Calculated properties

triclinic In2MgSe2Te2 [P1] by DFT (PBEsol) (remark: doubtful) -> static εr 11.4
rhombohedral RaSrBr4 (radium strontium bromide) [R-3m], +2% biaxial strain parallel to (0001) by DFT (PBEsol) -> static εr 9.3
orthorhombic Cs2H4AsP [Imm2] by DFT (PBEsol) -> static εr 9.9
rhombohedral CaIn2SnO6 (calcium indium tin oxide) [R3], -0.75% biaxial strain parallel to (10-10) by DFT (PBEsol) -> static εr 12.1
CaIrO3-type magnesium metagermanate, +2% biaxial strain parallel to (010) by r2SCAN meta-GGA -> static εr 32.7; vs measured: unstrained MgGeO3 (Pbca): static permittivity = 6.8 (polycrystal, microwave dielectric measurement)
wurtzite-stannite CdCu2SiS4, at p = 10 GPa by DFT (PBEsol) -> static εr 10.0
monoclinic RbKAuAs (rubidium potassium gold arsenide) [P21/m] by r2SCAN meta-GGA (remark: doubtful) -> static εr 11.3
tetragonal beryllium monoxide (BeO) [P42/mnm], +1.5% strain applied along the [100] axis by r2SCAN+D3(BJ) -> static εr 6.8; vs measured: unstrained BeO (P63mc): static permittivity = 6.8 (ceramic, at 1 MHz)
tetragonal CaC4Se4 [I41/amd] by r2SCAN+D3(BJ) (remark: doubtful) -> static εr 10.1
triclinic Cu2TlKBr3Cl [P1] by DFT (PBEsol) -> static εr 10.1
Cs2PdH4 [P42/mnm] by r2SCAN+D3(BJ)-ATM -> static εr 5.7
cubic calcium fluorotitanate (CaTiF6) [Fm-3m], [110] axis strained by +2%, remaining dimensions unchanged by r2SCAN meta-GGA -> static εr 6.1
Al2B3N5 [I-4m2], at 2 GPa by DFT (PBEsol) -> static εr 9.3
tetragonal YGe2NbO8 [I-4m2] by DFT (PBEsol) -> static εr 16.7
monoclinic PdBaSe2O6 [C2/c] by r2SCAN meta-GGA -> static εr 7.8
perovskite lanthanum yttriate by DFT (PBEsol) -> static εr 42.3; vs measured: LaYO3 (Pnma): static permittivity = 29 (film, La2O3 and Y2O3 combined 1:1)